Computed values

1. Mn2Co4AlGe [P4/mmm], +1.5% uniaxial strain along [001]: r2SCAN volume per atom 11.5 Å^3/atom
2. BaZnO2 [P3121], -2.4% biaxial strain in the (10-10) plane: rigid-ion Morse (force field) volume per atom 16.7 Å^3/atom; vs measured: unstrained BaZnO2 (P3121): volume 16.84 Å³/atom (diffraction)
3. C<sub>10</sub>H<sub>7</sub>P<sub>3</sub> [P-1]: r²SCAN+rVV10 volume per atom 12.3 Å^3/atom
4. MgPbP<sub>2</sub> [I-42d], +2.4% uniaxial strain along [001]: r2SCAN volume per atom 26.6 Å^3/atom
5. Zr<sub>2</sub>V<sub>2</sub>B<sub>3</sub> [C2/m], +1% biaxial strain in the (010) plane: r2SCAN volume per atom 13.9 Å^3/atom
6. Ta<sub>4</sub>Co<sub>5</sub> [I4/mmm]: PET-OMat-S (machine-learned potential) volume per atom 13.7 Å^3/atom
7. Au<sub>7</sub>Pb [Fm-3m]: EAM (force field) volume per atom 18.5 Å^3/atom
8. KYIn2Cl6 [R3], R3 order with 60% unlike pairs: r2SCAN volume per atom 33.2 Å^3/atom
9. VCr<sub>2</sub>B<sub>4</sub> [Immm]: MACE-MPA-0 (machine-learned potential) volume per atom 8.1 Å^3/atom
10. Ca<sub>2</sub>LaInS<sub>4</sub> [P2/m], -2.4% biaxial strain in the (001) plane: PET-OMat-S (machine-learned potential) volume per atom 25.1 Å^3/atom
11. zinc-blende cadmium(II) selenide: LDA volume per atom 27.7 Å^3/atom; vs measured: CdSe (P63mc): volume 28.05 Å³/atom (diffraction)
12. Ag<sub>4</sub>Cd<sub>2</sub>SiGeS<sub>8</sub> [Pm], -1% biaxial strain in the (001) plane: r2SCAN volume per atom 22.4 Å^3/atom
13. PdAl<sub>2</sub> [Fm-3m], at 8 GPa: PET-MAD-S 1.6 (machine-learned potential) volume per atom 16.2 Å^3/atom
14. GeS<sub>2</sub> (germanium disulphide) [I-42d]: PET-OMat-S (machine-learned potential) volume per atom 25.6 Å^3/atom; vs measured: volume 22.88 Å³/atom (diffraction)
15. Ba<sub>3</sub>SrO<sub>4</sub> [Amm2]: r2SCAN volume per atom 26.0 Å^3/atom
16. CTe<sub>2</sub> (carbon ditelluride) [Pbcn], at 1 GPa: r²SCAN+D3(BJ) volume per atom 31.3 Å^3/atom
17. Nb<sub>3</sub>PdO<sub>8</sub> [Cm]: SevenNet-0 (machine-learned potential) volume per atom 16.3 Å^3/atom
18. AlB<sub>7</sub>P<sub>6</sub>As<sub>2</sub> [P3m1]: PBEsol volume per atom 12.8 Å^3/atom
19. W<sub>2</sub>TiS<sub>5</sub>Te [Cm], -1% biaxial strain in the (001) plane: GFN1-xTB (tight binding) (remark: doubtful: it relaxed to a cell whose proportions differ from the given one's by over 8%) volume per atom 17.0 Å^3/atom
20. ZrTa<sub>3</sub>Pt<sub>2</sub>Ge<sub>4</sub> [Cm], +1% uniaxial strain along [001]: HSE06 volume per atom 16.8 Å^3/atom
21. Sc<sub>3</sub>InO [Pm-3m], +0.5% uniaxial strain along [111]: OFR2 volume per atom 17.2 Å^3/atom
22. ZrHf4Co [P4/mmm]: PBEsol volume per atom 19.3 Å^3/atom
23. AgCu [P4/mmm]: PBEsol volume per atom 14.1 Å^3/atom
24. KTlI<sub>2</sub> [R-3m], at 2 GPa: N12 volume per atom 39.5 Å^3/atom